Crystal & Symmetry & Case & Theory & Remark & Result & measured \\
\hline
NiZn$_2$Al$_6$ & P$\bar{6}$2m & - & MACE-MPA-0 (machine-learned potential) & - & volume per atom 15.3 Å3/atom & - \\
RbKNa2MgZn3P4 & Cm & - & LDA & doubtful: it includes the strain energy of another functional's geometry & formation energy -0.46 eV per atom & - \\
YHfTiIr$_2$ & F222 & - & GGA-PBEsol & - & N(E) within ~0.4 eV of E$_F$ 0.840 states/eV per atom; highest Gamma-point phonon wavenumber of the calculated cell 287.2 cm-1; enthalpy of mixing ΔH$_{mix}$ from the I4/mmm end members YTi$_2$Ir$_2$ and YHf$_2$Ir$_2$ 22.86 meV/atom & - \\
AgAsO$_3$ & R$\bar{3}$ & - & GGA-PBEsol & - & volume per atom 11.9 Å3/atom & AgAsO3 (Pca21): volume = 13.57 Å³/atom (diffraction) \\
Bi$_2$S$_2$Te & C2/m & - & HSE06+D3(BJ) & - & formation energy -0.35 eV per atom & - \\
BaMgAl3 & I-4m2 & -1% uniaxial strain along [100] & optB88-vdW & - & volume per atom 25.4 Å3/atom & - \\
ordered Sn$_{0.5}$Ge$_{0.5}$Te$_{1.25}$Se$_{0.75}$ & P1 & - & HSE06 & doubtful: it includes the strain energy of another functional's geometry & enthalpy of mixing ΔH$_{mix}$ from the P$\bar{4}$2c end members SnGeSe$_4$ and SnGeTe$_4$ 10.50 meV/atom & - \\
ordered Cd$_{0.4}$Hg$_{0.6}$S$_{0.2}$Te$_{0.8}$ & Cm & uniaxial strain ∥ [010]: -2.4%, transverse dimensions constant & LDA & - & calculated band-gap energy 0.00 eV & - \\
Hf$_5$TiS$_6$ & P$\bar{6}$2m & +2% biaxial (0001) strain at constant perpendicular cell length & r²SCAN & without LO-TO splitting & highest optical phonon frequency at Γ 341 cm-1 & - \\
Cd$_2$AlBiO$_6$ & R3 & - & HSE06 & - & lowest optical-branch frequency at the BZ center (negative for an imaginary mode) 85.34 cm-1 & - \\
YZrCu$_2$In$_2$ & P$\bar{6}$m2 & - & LDA & - & N(E) within ~0.2 eV of E$_F$ 0.803 states/eV per atom & - \\
ordered ZnSe$_{0.5}$Te$_{0.5}$ & I$\bar{4}$2d & - & GGA-PBEsol & doubtful & one-third of the trace of the high-frequency dielectric tensor 8.370; directionally averaged long-wavelength refractive index 2.893 & - \\
AgHg$_2$GaS$_4$ & I$\bar{4}$2m & +2% biaxial (001) strain at constant perpendicular cell length & r²SCAN & - & strain energy 7.563 meV/atom; average of the two in-plane principal stresses (tension taken as positive) 2.438 GPa & - \\
BaSr$_3$Ca$_2$O$_6$ & C2/m & - & GGA-PBEsol & doubtful: the cell and its end members may not have kept one structure & enthalpy of mixing ΔH$_{mix}$ from the P4/mmm end members SrCaO$_2$ and BaSrO$_2$ 2.173 meV/atom & - \\
Ti$_3$Au & P4/mmm & at the lattice parameters of Ti$_3$Cu & r²SCAN & - & N(E) within ~0.2 eV of E$_F$ 0.887 states/eV per atom; Fermi velocity averaged over the Fermi surface 2.229 10⁵ m/s & - \\
MgBeSi2As4 & I-4 & - & r²SCAN & - & electron effective mass 0.38 m_0 & - \\